First-principles data

According to HSE06+D3, C₃₈H₂₂ in P2₁/c has a computed E_g^dir of 2.024 eV. At the HSEsol level, KGaBr₆ in P1 shows a computed E_g^dir of 3.401 eV. At the HSE06 level, Cu₂SiSe₂Te in Imm2 shows a computed E_g^dir of 1.179 eV. At the HSE06 level, TaS2 in P21/c (remark: doubtful) shows a computed E_g^dir of 0.961 eV. According to r2SCAN0, CuAgHgSnTe₄ in I4̄ has a computed E_g^dir of 0.979 eV. At the PBE0@PBE level, Sn₂GeSiO₈ in I4̄ shows a computed E_g^dir of 4.163 eV. According to mTASK, AlB₄N₅ in Imm2 has a computed E_g^dir of 4.700 eV. At the LDA level, Mg2AgF5 in Cmcm shows a computed E_g^dir of 1.858 eV. At the N12-SX level, C₆H₄BClF₃PO₂ in C2/c shows a computed E_g^dir of 4.172 eV. According to HSE06, Ag₂AlGaGeO₆ in C2 has a computed E_g^dir of 2.812 eV and a median optical transition energy E_med of 9.930 eV. According to HSE06, HfO₂ in Pca2₁ has a computed E_g^dir of 6.351 eV and a m_h* (harmonic average over directions) of 1.874 m0. As measured, HfO2 (monoclinic, P21/c) has a smallest direct gap of 5.61 eV (powder, 300 K, diffuse reflectance). At the mBJ level, CO in Pnma (at 1 GPa) shows a computed E_g^dir of 7.693 eV. According to HSE06+D3(BJ), C₂N₂S₂Se in Pnma (pressurized to 0.5 GPa) has a computed E_g^dir of 3.533 eV and a m_h* (harmonic average over directions) of 1.929 m0. At the LAK level, YSc₂Al₂N₅ in R3m (-1% (0001) biaxial strain) shows a computed E_g^dir of 1.620 eV. At the HSE06 level, Ag₃LaGa₂O₆ in C2/m (+2% uniaxial deformation along [100], cell otherwise fixed) shows a computed E_g^dir of 2.199 eV, a m_h* (harmonic average over directions) of 1.252 m0, a strain energy per atom of 3.146 meV/atom and a stress along the uniaxial loading direction (positive for tension) of 3.510 GPa. At the DD-r2SCANH level, C₆H₄F₄I₂N₂ in P1̄ shows a computed E_g^dir of 6.463 eV.